Calculated properties

monoclinic ordered K₀.₅Li₀.₅TaO₃ in C2, monoclinic by DFT (LDA) → calculated smallest direct gap 4.245 eV
trigonal GaBN₂ in P3m1, trigonal by HSE06@PBE → calculated smallest direct gap 4.417 eV
tetragonal Y₂Se₂Te in I-4m2, tetragonal by GW (G₀W₀@PBE) → calculated smallest direct gap 1.589 eV
h-BN in P63/mmc, -1% biaxial strain in the (0001) plane by HSE06@PBE → calculated smallest direct gap 4.944 eV; vs measured: BN (hexagonal layered, P63/mmc): smallest direct gap 6.36 eV (film, 300 K, photocurrent excitation spectroscopy)
monoclinic ordered Sc₁.₅Al₁.₅YN₄ in Cm, monoclinic by WC → calculated smallest direct gap 1.175 eV
orthorhombic Na₂AuP in Cmcm, orthorhombic, uniaxial strain ε = -0.5% along [001] by GW (G₀W₀@PBE) → calculated smallest direct gap 0.576 eV
ordered WSe₁.₅S₀.₅, 2D form, uniaxial strain of +3% parallel to the shortest primitive vector by HSE06@PBE → calculated smallest direct gap 1.917 eV
tetragonal Sc₂TaVO₈ in I-4, tetragonal, +1.5% equibiaxial strain in (001) by PBE0+D3(BJ)-ATM → calculated smallest direct gap 4.804 eV
monoclinic NaLi₂F₃ in P2/m, monoclinic, +1% equibiaxial strain in (010) by HSE06@PBE → calculated smallest direct gap 9.714 eV
orthorhombic KLaHf₂O₆ in Pmm2, orthorhombic by DFT (PBEsol) → calculated smallest direct gap 3.843 eV
GeO in Cmc21 by hybrid DFT (HSE06) → calculated smallest direct gap 3.295 eV
orthorhombic PbTiO₂S in Pmm2, orthorhombic by DFT (r2SCAN) → calculated smallest direct gap 1.182 eV